formula  symmetry  system  method  remark  result  observed
rhombohedral YSc2In2N5  R3m, No. 160  -  DFT-PBEsol  -  electron band mass 0.56 m0  -
orthorhombic CrMnO4  Cmmm, No. 65  +0.8% [001] uniaxial strain  DFT-PBE  -  electronic density of states near the Fermi level (within about 0.2 eV) 0.298 states/eV per atom; spin polarization around the Fermi energy -77.89 %; max. atomic spin moment ms 2.497 μ_B; energy relative to the unstrained structure 0.580 meV per atom; axial stress under uniaxial loading (tensile positive) 2.799 GPa  -
trigonal PbSi5C3Ge3  P3m1, No. 156  -  PET-OMAD-S (machine-learned potential)  -  GH 51.73 GPa; Hill-averaged Young's modulus 132.4 GPa; C11 160.0 GPa; C12 60.95 GPa; C13 60.13 GPa; C33 231.1 GPa  -
Ba2CuMoSe6  I4/m  -  DFT-PBEsol  doubtful: the average over energy may be far from the value at the Fermi level itself, and can even change the other way  electronic density of states near the Fermi level (within about 0.2 eV) 0.467 states/eV per atom  -
Sn  Pm-3m  -  r²SCAN+D3(BJ)  -  mean atomic volume 27.9 A^3/atom  Sn (I41/amd): volume = 27.06 Å³/atom (298 K, diffraction)
cubic CsCl (cesium chloride)  Pm-3m, No. 221  -4.5% equibiaxial strain in (110)  MS2  -  energy relative to the unstrained structure 21.07 meV per atom; average in-plane stress (tensile positive) -2.197 GPa  -
Pb2SnTiO6  R3m  -1.6% uniaxial strain along [0001]  DFT-PBE  -  avg. transverse strain εT 0.316 %  -
hexagonal NaF (sodium fluoride)  P6_3/mmc, No. 194  -  DFT-PBEsol  -  mass per unit volume 2.318 g/cm^3; mean NN distance 2.247 Å; unit-cell edge length a 3.893 Å; c lattice constant 4.585 Å; average Na-site bond length (4 nearest neighbors) 2.259 Å  NaF (cubic, Fm-3m): density = 2.79 g/cm³ (single crystal, 298 K)
MgScGaSnN4  Pm  +2.4% biaxial strain in the (100) plane  PW91  -  computed lowest direct band-gap energy E_dir 0.996 eV  -
ZrSi4C3Ge2  R3m  at 3 GPa  GFN1-xTB (tight binding)  doubtful: this method may have relaxed the cell to another structure than the given one  electronic density of states near the Fermi level (within about 0.2 eV) 0.446 states/eV per atom  -
In2GaAlSb4  Fmm2  +1.5% biaxial strain in the (001) plane, other dimensions held  MACE-MPA-0+D3(BJ) (machine-learned potential)  -  energy relative to the unstrained structure 4.652 meV per atom; average in-plane stress (tensile positive) 1.521 GPa  -
cubic InC  Fm-3m, No. 225  -  DFT-PBEsol  -  mean atomic volume 13.5 A^3/atom  -